Calculated properties

BiSb₃Nb₄O₁₆ in P1, No. 1 / DFT-r2SCAN / theoretical Eg 2.7 eV
Cs₂CaMgAs₂ in P4̄m2, No. 115 / DFT-HSE06 / theoretical Eg 1.9 eV
scheelite ScVO₄, biaxially strained by +0.75% in the (001) plane / DFT-HSE06 / theoretical Eg 4.1 eV [lab value: unstrained ScVO4 (I41/amd): optical gap = 3.49 eV (77 K, lowest band of the luminescence excitation spectrum)]
KNa₂As in Pmmn, No. 59 / HSE03 / theoretical Eg 0.5 eV
Sc₄As₃S in Cmmm, No. 65, biaxially strained by +1% in the (001) plane / HISS / theoretical Eg 0.0 eV
HfSn₂S₆ in R3̄, No. 148 / HSE06+D3(BJ) / theoretical Eg 1.4 eV
TiMoPtAl5 in Pmm2 / mBEEF / theoretical Eg 0.0 eV
2H-SnS2 in P-3m1 / HSE06+D3(BJ) / theoretical Eg 2.3 eV [lab value: band gap = 2.25 eV (2H polytype, hexagonal layered, single crystal, 300 K, FTIR optical absorption)]
ordered Sn₀.₅Ge₀.₂₅Si₀.₂₅ in Pmm2, No. 25, +1.5% biaxial strain in (001), no Poisson relaxation / AM05 / theoretical Eg 0.0 eV
Ti₃MoGa₂ in P4/mmm, No. 123 / mBEEF / theoretical Eg 0.0 eV
HfPdAgAl in F4̄3m, No. 216, pressurized to 20 GPa / HISS+SOC / theoretical Eg 0.0 eV
CsCl-type NiMn, uniaxial [111] strain of +4.5%, laterally clamped / DFT-HSE06 / theoretical Eg 0.0 eV [lab value: unstrained NiMn (L1_0, P4/mmm): band gap = 0 eV (a metal, no gap)]
Lu2Si2O7 in C2/m / DFT-HSE06 / theoretical Eg 6.5 eV [lab value: optical gap = 7.15 eV (10 K, exciton peak in synchrotron VUV luminescence excitation)]
SrO₂ in C2/c, No. 15, biaxially strained by -2.25% in the (001) plane / DFT-HSE06 / theoretical Eg 5.0 eV
V2CGa in R-3m / DFT-HSE06 / theoretical Eg 0.0 eV
Rh2Co3Ni in C2/m, +2% uniaxial strain along [001] / HSE12s (remark: doubtful: the cell isn't fully relaxed) / theoretical Eg 0.0 eV
MnPt₈ in I4/mmm, No. 139 / HISS / theoretical Eg 0.0 eV
CuAuSn in I4/mmm, No. 139, biaxially strained by +1.5% in the (001) plane / MS-PBEl / theoretical Eg 0.0 eV
rock salt MgS / DFT-HSE06 / theoretical Eg 3.8 eV
V₂MoCr in Fm3̄m, No. 225 / HSEsol / theoretical Eg 0.0 eV
ordered Cd₀.₂Hg₀.₄Zn₀.₄Se in I4̄m2, No. 119 / DFT-HSE06 / theoretical Eg 0.9 eV
Li₂AgPSeS₃ in Cm, No. 8 / DFT-HSE06 / theoretical Eg 3.0 eV
CaTc₂O₈ in P3̄m1, No. 164 / r2SCAN+D3(BJ) / theoretical Eg 3.6 eV
χ-WCo₃, under uniaxial strain of -3% in the [0001] direction / DFT-HSE06 / theoretical Eg 0.0 eV